DFT results

Q: What does DFT (PBE) give for L12 Pd3Pt in Pm-3m?
A: The Drude plasma energy (mean over directions) is 6.788 eV, the resistivity times mean free path, ρλ (mean over directions) is 4.500 10⁻¹⁶ Ω m² and the energy of mixing from Pd and Pt in the Fm-3m structure is -20.56 meV/atom.

Measurements on Pt (Fm-3m) find a plasma energy of 5.15 eV (Drude fit by eye to infrared optical constants).
Task: estimate the DFT (PBEsol) result for Pt (platinum).
Answer: Drude plasma energy (mean over directions) 8.879 eV and resistivity times mean free path, ρλ (mean over directions) 3.453 10⁻¹⁶ Ω m²

Task: estimate the DFT (PBEsol) result for tetragonal LiAg in P4/mmm.
Answer: Drude plasma energy (mean over directions) 7.668 eV, Drude plasma energy (in the basal plane) 7.665 eV, Drude plasma energy (along c) 7.673 eV, resistivity times mean free path, ρλ (mean over directions) 9.390 10⁻¹⁶ Ω m², resistivity times mean free path, ρλ (in the basal plane) 9.472 10⁻¹⁶ Ω m² and resistivity times mean free path, ρλ (along c) 9.231 10⁻¹⁶ Ω m²

Experiment gives Pd (Fm-3m) a plasma energy of 6.5 eV (crystalline, Drude range up to 0.16 eV, damping 0.16 eV, optical).
Task: estimate the DFT (PBE) result for Pd (palladium).
Answer: Drude plasma energy (mean over directions) 7.038 eV and resistivity times mean free path, ρλ (mean over directions) 4.316 10⁻¹⁶ Ω m²

Q: What does DFT (PBE) give for rhombohedral RhAl (rhodium aluminide) in R-3m?
A: The Drude plasma energy (mean over directions) is 4.827 eV, the Drude plasma energy (in the basal plane) is 4.818 eV, the Drude plasma energy (along c) is 4.846 eV, the resistivity times mean free path, ρλ (mean over directions) is 17.19 10⁻¹⁶ Ω m², the resistivity times mean free path, ρλ (in the basal plane) is 17.21 10⁻¹⁶ Ω m² and the resistivity times mean free path, ρλ (along c) is 17.16 10⁻¹⁶ Ω m².

Measurements on In (I4/mmm) find a plasma energy of 10.9 eV (unrestricted Drude plus two-Lorentz fit).
Q: What does DFT-LDA give for cubic In (indium metal) in Fm-3m?
A: The Drude plasma energy (mean over directions) is 10.68 eV and the resistivity times mean free path, ρλ (mean over directions) is 6.880 10⁻¹⁶ Ω m².

Task: estimate the DFT (PBE) result for cubic YHg in Pm-3m.
Answer: Drude plasma energy (mean over directions) 4.434 eV and resistivity times mean free path, ρλ (mean over directions) 12.67 10⁻¹⁶ Ω m²

Q: What does DFT (PBEsol) give for cubic Sr3Li in Fm-3m (remark: doubtful)?
A: The Drude plasma energy (mean over directions) is 2.829 eV.

Q: What does DFT (PBE) give for L10 CuPd in P4/mmm?
A: The Drude plasma energy (mean over directions) is 5.727 eV, the Drude plasma energy (in the basal plane) is 5.753 eV, the Drude plasma energy (along c) is 5.674 eV, the resistivity times mean free path, ρλ (mean over directions) is 9.367 10⁻¹⁶ Ω m², the resistivity times mean free path, ρλ (in the basal plane) is 9.273 10⁻¹⁶ Ω m² and the resistivity times mean free path, ρλ (along c) is 9.560 10⁻¹⁶ Ω m².

Q: What does DFT (PBE) give for cubic Co3Ru in Pm-3m?
A: The Drude plasma energy (mean over directions) is 6.412 eV, the resistivity times mean free path, ρλ (mean over directions) is 4.488 10⁻¹⁶ Ω m², the energy of mixing from Co and Ru in the Fm-3m structure is 122.5 meV/atom, the Poisson's ratio (Hill average) is 0.261, the longitudinal speed of sound in a polycrystal is 6.048 km/s and the transverse speed of sound in a polycrystal is 3.439 km/s.

Task: estimate the r²SCAN+rVV10 result for tetragonal RuIr in P4/mmm.
Answer: Drude plasma energy (mean over directions) 10.08 eV, Drude plasma energy (in the basal plane) 10.12 eV, Drude plasma energy (along c) 10.01 eV, resistivity times mean free path, ρλ (mean over directions) 3.945 10⁻¹⁶ Ω m², resistivity times mean free path, ρλ (in the basal plane) 3.905 10⁻¹⁶ Ω m² and resistivity times mean free path, ρλ (along c) 4.026 10⁻¹⁶ Ω m²

Task: estimate the RPBE result for PtAu in P4/mmm.
Answer: Drude plasma energy (mean over directions) 6.526 eV, Drude plasma energy (in the basal plane) 6.774 eV, Drude plasma energy (along c) 6.002 eV, resistivity times mean free path, ρλ (mean over directions) 8.354 10⁻¹⁶ Ω m², resistivity times mean free path, ρλ (in the basal plane) 7.533 10⁻¹⁶ Ω m² and resistivity times mean free path, ρλ (along c) 10.69 10⁻¹⁶ Ω m²

In experiments on Al (Fm-3m), the plasma energy is 14.8 eV and the product of resistivity and mean free path is 7.6 10⁻¹⁶ Ω m² (single crystal, by Fuchs' model, residual resistivity against thickness).
Task: estimate the r²SCAN+rVV10 result for Al in Fm-3m.
Answer: Drude plasma energy (mean over directions) 12.38 eV and resistivity times mean free path, ρλ (mean over directions) 5.219 10⁻¹⁶ Ω m²